We ran PBE on K4ZnP2 (R-3m) and found that its a is 5.657 Å, its cell parameter along the c axis is 26.27 Å, its ρ is 1.942 g/cm3, its avg. NN distance rNN is 2.846 Å and its minimum atomic pair distance r_min is 2.224 Å. Measurements on it find a = 5.664 Å (single crystal, single-crystal X-ray diffraction).
When an O-on-N substitution (O_{N}) (site 1 of 2) in β-NaFeO2-type magnesium silicon nitride (doped with 12.5% oxygen) is calculated with PBE, the a is 5.526 Å, the lattice parameter b is 6.473 Å, the cell parameter along the c axis is 5.027 Å, the average distance from the dopant site to its 2 nearest neighbors is 1.828 Å and the relative variation of the volume per atom is 3.516 %.
We ran r2SCAN on Mn substituting for Cu in stannite Cu2HgSnSe4 (I-42m) (25% Mn) and found that its a is 5.931 Å, its cell parameter along the c axis is 11.67 Å, its average distance from the dopant site to its 4 nearest neighbors is 2.535 Å and its relative variation of the volume per atom is 3.925 %.
We ran PBEsol on ordered Hf₀.₂₅Ti₀.₇₅N (R3̄m) and found that its a is 3.036 Å and its cell parameter along the c axis is 29.57 Å.
We ran PBEsol on a Ge-on-In substitution (Ge_{In}) (site 1 of 2) in In₂GaP₃ (P3m1) (+0.5% (0001) biaxial strain ({111} of the parent cubic lattice), 1 out of 8 replaced) and found that its a is 4.073 Å, its cell parameter along the c axis is 9.825 Å, its average distance from the dopant site to its 4 nearest neighbors is 2.400 Å and its relative variation of the volume per atom is -0.906 %.
When B27-titanium monoboride is calculated with PBEsol, the a is 6.058 Å, the lattice parameter b is 3.034 Å and the cell parameter along the c axis is 4.527 Å. When TiB (Pnma) is measured, a = 6.12, b = 3.06, c = 4.56 Å (diffraction, on the paper's own axes).
We ran PBEsol on ordered Ga₀.₆Al₀.₄As₀.₂Sb₀.₈ (Imm2) and found that its a is 4.280 Å, its lattice parameter b is 4.284 Å, its cell parameter along the c axis is 30.09 Å, its ρ is 4.967 g/cm3, its avg. NN distance rNN is 2.602 Å and its minimum atomic pair distance r_min is 2.516 Å.
We ran LDA on InAlNSb (R3m) and found that its a is 3.826 Å and its cell parameter along the c axis is 19.55 Å.
When a Ga-on-Al substitution (Ga_{Al}) in B20 PtAl (P2₁3) (doped with 25% gallium) is calculated with PBE, the a is 4.929 Å, the average distance from the dopant site to its 7 nearest neighbors is 2.644 Å and the relative variation of the volume per atom is 0.763 %.
We ran PBE+D3(BJ) on a Bi-on-Se substitution (Bi_{Se}) in β-indium(II) selenide (substitution level 1/16) and found that its a is 4.034 Å and its relative variation of the volume per atom is 1.514 %.
When an Ag-on-Mg substitution (Ag_{Mg}) in ordered Mg₀.₅Cd₀.₅Sc₂Al (R3̄m) (substitution level 1/4) is calculated with LDA, the a is 4.785 Å, the cell parameter along the c axis is 23.46 Å, the average distance from the dopant site to its 8 nearest neighbors is 2.891 Å and the relative variation of the volume per atom is -0.438 %.
We ran PBE on a Ni-on-Cr substitution (Ni_{Cr}) in LaCrGe₃ (P6₃/mmc) (doped with 16.7% nickel) and found that its a is 6.211 Å, its cell parameter along the c axis is 5.777 Å, its average distance from the dopant site to its 6 nearest neighbors is 2.493 Å and its relative variation of the volume per atom is 0.266 %.
We ran PBE on a Zn-on-Co substitution (Zn_{Co}) (next to 6 Co, 6 Ge and 1 Si) in ordered CoSi₀.₂₅Ge₀.₇₅ (R3) (+1% (0001) biaxial strain ({111} of the parent cubic lattice), 25% Zn-doped) and found that its a is 6.568 Å, its cell parameter along the c axis is 8.199 Å, its average distance from the dopant site to its 13 nearest neighbors is 2.683 Å and its relative variation of the volume per atom is 4.513 %.
When a Li-on-Ta substitution (Li_{Ta}) (next to 4 Nb and 4 Ta) in ordered Ta₀.₇₅Nb₀.₂₅ (Fm3̄m) (substitution level 1/24) is calculated with r2SCAN, the a is 6.599 Å, the average distance from the dopant site to its 8 nearest neighbors is 2.807 Å and the relative variation of the volume per atom is -0.695 %.
We ran PBE on GeSi3C4 (R3m) and found that its a is 3.144 Å, its cell parameter along the c axis is 30.82 Å, its ρ is 3.868 g/cm3, its avg. NN distance rNN is 1.906 Å and its average distance between Ge and its 4 nearest neighbours is 1.966 Å.
When Sc3In2AlN6 (Cm) is calculated with PBEsol, the a is 10.43 Å, the lattice parameter b is 3.174 Å and the cell parameter along the c axis is 9.014 Å.
We ran LDA on a Bi-on-Si substitution (Bi_{Si}) in B27 titanium monosilicide (doped with 6.25% bismuth) and found that its a is 6.466 Å, its lattice parameter b is 3.639 Å, its cell parameter along the c axis is 4.974 Å, its average distance from the dopant site to its 9 nearest neighbors is 2.709 Å and its relative variation of the volume per atom is 2.988 %.
When Si substituting for Al (site 1 of 3) in GaAl3O6 (R3) (16.7% Si) is calculated with PBE, the a is 4.900 Å, the cell parameter along the c axis is 13.32 Å, the average distance from the dopant site to its 6 nearest neighbors is 1.834 Å and the relative variation of the volume per atom is 1.731 %.
We ran PBEsol on a N-on-C substitution (N_{C}) (site 1 of 3) in tin monocarbide (SnC) (P3m1) (doped with 8.33% nitrogen) and found that its a is 3.543 Å, its cell parameter along the c axis is 9.015 Å, its average nearest-neighbor distance at the doped site is 1.522 Å and its relative variation of the volume per atom is 0.266 %.
When a Ta-on-Sn substitution (Ta_{Sn}) in lead-tin yellow type I (Pb₂SnO₄) (P4₂/mbc) (substitution level 1/4) is calculated with PBE, the a is 8.918 Å, the cell parameter along the c axis is 6.507 Å, the average distance from the dopant site to its 6 nearest neighbors is 2.027 Å and the relative variation of the volume per atom is 0.269 %.
When Zr substituting for Ti in TiSiC2 (P63mc) (1 in 8) is calculated with PBEsol, the a is 3.187 Å, the cell parameter along the c axis is 10.73 Å, the average distance from the dopant site to its 4 nearest neighbors is 2.119 Å and the relative variation of the volume per atom is 1.531 %.
We ran r2SCAN on TiTaSi4 (Amm2) and found that its a is 3.577 Å, its lattice parameter b is 3.533 Å and its cell parameter along the c axis is 13.72 Å.
When ordered PtSSe₀.₅Te₀.₅ (P3m1) is calculated with PBE+D3(BJ), the a is 3.757 Å, the cell parameter along the c axis is 9.518 Å, the ρ is 9.433 g/cm3, the avg. NN distance rNN is 2.497 Å and the average interlayer distance d is 9.518 Å.
We ran PBE on HfTa₂C₃ (P3̄m1) and found that its a is 3.205 Å, its cell parameter along the c axis is 7.847 Å, its ρ is 13.71 g/cm3, its avg. NN distance rNN is 2.257 Å and its minimum atomic pair distance r_min is 2.246 Å.
We ran PBE on ordered W₀.₅Mo₀.₅Al₅ (P312) and found that its a is 4.912 Å and its cell parameter along the c axis is 8.882 Å.
We ran r2SCAN+D3(BJ) on PbBi₄Te₇ (P3̄m1) and found that its a is 4.424 Å and its cell parameter along the c axis is 24.63 Å. Experimentally, it has a = 4.455, c = 24.155 Å (hexagonal layered, alternating Bi2Te3 and PbBi2Te4 blocks, 300 K, powder XRD).
We ran PBE on Al substituting for Si in GeSiO4 (Cc) (16.7% Al) and found that its a is 11.70 Å, its lattice parameter b is 8.559 Å, its cell parameter along the c axis is 5.207 Å, its average distance from the dopant site to its 4 nearest neighbors is 1.751 Å and its relative variation of the volume per atom is 2.540 %.
When an O-on-N substitution (O_{N}) (next to 3 Si) in ordered Ge₁.₅Si₁.₅N₄ (R3) (substitution level 1/16) is calculated with PBEsol, the a is 9.439 Å, the cell parameter along the c axis is 5.772 Å, the average distance from the dopant site to its 3 nearest neighbors is 1.879 Å and the relative variation of the volume per atom is 1.584 %.
We ran PBE on ordered TiTa₀.₅Nb₀.₅C₂ (P2/m) and found that its a is 5.395 Å, its lattice parameter b is 3.122 Å and its cell parameter along the c axis is 5.410 Å.
When As substituting for P in MoP (P3m1) (1 in 18) is calculated with LDA, the a is 3.198 Å, the cell parameter along the c axis is 3.164 Å, the average distance from the dopant site to its 6 nearest neighbors is 2.480 Å and the relative variation of the volume per atom is 0.677 %.
We ran r2SCAN on a N-on-C substitution (N_{C}) in TiMoC₂ (R3̄m) (substitution level 1/14) and found that its a is 3.056 Å, its cell parameter along the c axis is 15.12 Å, its average distance from the dopant site to its 6 nearest neighbors is 2.221 Å and its relative variation of the volume per atom is -0.105 %.
We ran PBEsol on As substituting for S in spinel CdAl2S4 (Fd-3m) (6.25% As) and found that its a is 10.29 Å, its average distance from the dopant site to its 4 nearest neighbors is 2.526 Å and its relative variation of the volume per atom is 1.212 %.